Calculated properties

KSnS3 (space group P-1) by WC -> volume 27 Å³/atom
CdPbSnS3 (space group Pmn21) by rev-vdW-DF2 -> volume 25 Å³/atom
Ca3Ta2O8 (space group R-3m) by SevenNet-0 (machine-learned potential) -> volume 15 Å³/atom
Sr2AgAuO4 (space group C2/m) by CAM-B3LYP -> volume 16 Å³/atom
SrCO3 (space group P21/m) by r²SCAN -> volume 13 Å³/atom; vs experiment: SrCO3 (Pnma): volume 12.76 Å³/atom (diffraction)
Rb2SeO2F4 (space group I4/mmm) by r2SCAN+D3(BJ) -> volume 17 Å³/atom
Ca4Mg2BiAsSb2 (space group Pm) by r²SCAN -> volume 29 Å³/atom
NbRhNi2 (space group P4/mmm) by HSE -> volume 13 Å³/atom
InB3As4 (space group R3m), pressure: 10 GPa by LDA -> volume 15 Å³/atom
HfZr2TiN4 (space group Cmmm) by HSE -> volume 11 Å³/atom
BaO2 (space group Immm) by r2SCAN+D3(BJ)+SOC -> volume 18 Å³/atom; vs experiment: BaO2 (I4/mmm): volume 16.33 Å³/atom (diffraction)
MgSbO2F (space group P21/m) by r2SCAN+rVV10+SOC -> volume 13 Å³/atom
Ru2NiPdP2 (space group P-4m2) by BEEF-vdW -> volume 14 Å³/atom
stannite BeCu2SnSe4 (space group I-42m) by PET-OMAD-S (machine-learned potential) -> volume 21 Å³/atom
Nb6C2ON3 (space group Cm) by SevenNet-l3i5 (machine-learned potential) -> volume 12 Å³/atom
YPd (space group Cmcm), ε_[010] = -1.2%, uniaxial by HSE -> volume 22 Å³/atom
Ti3Co (space group P63/mmc) by HSE12s (remark: doubtful: it relaxed to a cell whose proportions differ from the given one's by over 8%) -> volume 15 Å³/atom
Pb4SSe2Te (space group R3m) by GGA-PBEsol -> volume 37 Å³/atom
NbW3Al4 (space group Pm) by r²SCAN -> volume 16 Å³/atom
Ga2Al2N3Sb (space group Amm2) by r²SCAN -> volume 16 Å³/atom
AlGa5N3P3 (space group Cm) by HSE06+D3(BJ) -> volume 15 Å³/atom
PbCdSn2Sb4 (space group I-4) by LDA -> volume 36 Å³/atom
Ag4Au2TaNbS8 (space group P-4m2), -3% biaxial strain parallel to (001) by r²SCAN -> volume 26 Å³/atom
LaHf2Ga2 (space group I4/mmm) by PET-OMat-S (machine-learned potential) -> volume 23 Å³/atom
ZrInSn (space group Cmcm) by HSE -> volume 23 Å³/atom
GaB4As3PSb (space group P1) by r²SCAN -> volume 16 Å³/atom
AlIn3Se8 (space group Cm) by r2SCAN+D3(BJ) -> volume 25 Å³/atom
PtTe2 (space group Pnnm) by HSE -> volume 26 Å³/atom; vs experiment: PtTe2 (P-3m1): volume 24.43 Å³/atom (diffraction)
Sc3Au (space group Pm-3n) by r2SCAN+SOC -> volume 21 Å³/atom
Ba3Ca2Bi2O2 (space group P-4m2) by MACE-MPA-0 (machine-learned potential) -> volume 32 Å³/atom
In5GaP5As (space group P3m1), -2% biaxial strain parallel to (11-20) by GGA-PBEsol -> volume 24 Å³/atom
ordered Ba0.5Ca0.5N6 (space group Pm) by HSEsol+SOC -> volume 14 Å³/atom